First-principles data

ordered NiGe₀.₂₅Si₀.₇₅ (space group #6), under biaxial strain of +3% in the (001) plane
functional: SCAN
mean density of states in a window of roughly ±0.2 eV centred on EF: 0.263 states/eV per atom

ScTe (space group #194), +1% uniaxial strain parallel to [0001]
functional: PBEsol
remark: doubtful: the average over energy may be far from the value at the Fermi level itself, and can even change the other way
mean density of states in a window of roughly ±0.2 eV centred on EF: 0.574 states/eV per atom

Ga₂Ni₉Nb (space group #123)
functional: PET-OMat-S (machine-learned potential)
V/N: 11.7 Å^3/atom

MgTe (space group #194)
functional: PET-MAD-S 1.6 (machine-learned potential)
V/N: 31.8 Å^3/atom
measured: MgTe (P63mc): volume 33.00 Å³/atom (diffraction)

TiN, +1.5% uniaxial strain parallel to [111]
functional: PET-MAD-S 1.6 (machine-learned potential)
remark: without LO-TO splitting
highest Γ-point phonon frequency: 526 cm^-1

Sc₂Sb₂S₃Se₃ (space group #160), at p = 1 GPa
functional: optB88-vdW
electron effective mass m*: 0.77 m0

VBiAl2O6 (space group R3)
functional: LDA
magnetic moment: 0.20 μ_B/atom

CuFeC (space group Fdd2)
functional: PBE
magnetic moment: 0.00 μ_B/atom

VTiO₄ (space group #8), under biaxial strain of +1.2% in the (010) plane
functional: PBE
V/N: 12.0 Å^3/atom

ThSi₂ (space group #225)
functional: r2SCAN
remark: doubtful
avg. Fermi velocity vF: 7.441 10⁵ m/s

ZrRb₄Se₄ (space group #215), under biaxial strain of -1% in the (110) plane
functional: HSE06@PBE
calculated minimum direct energy gap: 3.674 eV

Fe2S3O12 (space group R-3), +2% biaxial strain in the (0001) plane
functional: PBE
magnetic moment: 0.59 μ_B/atom

Sn₂AlMn₂In (space group #99), alternating spin-up and spin-down (001) planes
functional: PBE
magnetic moment: 0.00 μ_B/atom

Rb2Sn2O3 (space group R-3m)
functional: PBE
remark: doubtful: the differences between the cells may be largely numerical noise or rounding
harmonic average of the effective mass of holes over crystal directions: 0.252 m0

SnTiPb₂O₆ (space group #123)
functional: r2SCANh
calculated minimum direct energy gap: 2.884 eV

WMoO6 (space group Imma), +1.5% biaxial strain in the (001) plane
functional: HSE06@PBE
calculated minimum direct energy gap: 1.777 eV